{"formula": "Sc4CSb2", "sg": "I4/mmm", "xc": "r2SCAN", "heat of formation [eV atom⁻¹]": -1.03}
{"formula": "trigonal lead niobium sulfide (PbNb₂S₆)", "sg": "P3̄1m, No. 162", "xc": "r2SCAN", "heat of formation [eV atom⁻¹]": -0.92}
{"formula": "rhombohedral Y-Au-Al compound Y₃Au₂Al₇", "sg": "R3̄m, No. 166", "xc": "HSE06", "remark": "doubtful: it includes the strain energy of another functional's geometry", "heat of formation [eV atom⁻¹]": -0.67}
{"formula": "Cu2GeSe3", "sg": "Cc", "xc": "LDA", "remark": "doubtful: it includes the strain energy of another functional's geometry", "heat of formation [eV atom⁻¹]": -0.21, "experiment": "formation enthalpy -170 kJ/mol (at 298 K, by electromotive force measurements)"}
{"formula": "cubic strontium uranium nickel oxide (Sr₂UNiO₆)", "sg": "Fm3̄m, No. 225", "xc": "HSE06", "remark": "doubtful: it includes the strain energy of another functional's geometry", "heat of formation [eV atom⁻¹]": -2.91}
{"formula": "PPbF7", "sg": "P-1", "xc": "optB86b-vdW", "remark": "doubtful: it includes the strain energy of another functional's geometry", "heat of formation [eV atom⁻¹]": -2.63}
{"formula": "monoclinic calcium nickel germanide (Ca₂NiGe₂)", "sg": "C2/m, No. 12", "xc": "r2SCAN", "heat of formation [eV atom⁻¹]": -0.64}
{"formula": "tetragonal Cr-Mn compound CrMn₈", "sg": "I4/mmm, No. 139", "xc": "PBEsol", "heat of formation [eV atom⁻¹]": 0.03}
{"formula": "tetragonal sodium tin molybdenum nitride (Na₂SnMoN₄)", "sg": "I4̄, No. 82", "xc": "LDA", "remark": "doubtful: it includes the strain energy of another functional's geometry", "heat of formation [eV atom⁻¹]": -0.43}
{"formula": "orthorhombic strontium orthostannate", "sg": "Fddd, No. 70", "xc": "r²SCAN+D3(BJ)", "heat of formation [eV atom⁻¹]": -2.60}
{"formula": "tetragonal Ag-Sn compound Ag₅Sn₄", "sg": "I4/mmm, No. 139", "xc": "SCAN+rVV10", "remark": "doubtful: it includes the strain energy of another functional's geometry", "heat of formation [eV atom⁻¹]": 0.13}
{"formula": "SrCa3V2O8", "sg": "Amm2", "xc": "PBEsol", "heat of formation [eV atom⁻¹]": -2.90}
{"formula": "NaAg2AlCl6", "sg": "R3", "xc": "PBEsol", "heat of formation [eV atom⁻¹]": -1.16}
{"formula": "orthorhombic Mg₂TlSbN₄", "sg": "Pmn2₁, No. 31", "xc": "SevenNet-l3i5+D3(BJ) (machine-learned potential)", "heat of formation [eV atom⁻¹]": -0.21}
{"formula": "tetragonal Cs₂MnF₂Br₄", "sg": "I4/mmm, No. 139", "xc": "WC", "heat of formation [eV atom⁻¹]": -1.76}
{"formula": "orthorhombic scandium titanium bismuth antimonide (Sc₂Ti₂BiSb)", "sg": "Cmmm, No. 65", "xc": "MACE-MPA-0 (machine-learned potential)", "heat of formation [eV atom⁻¹]": -0.56}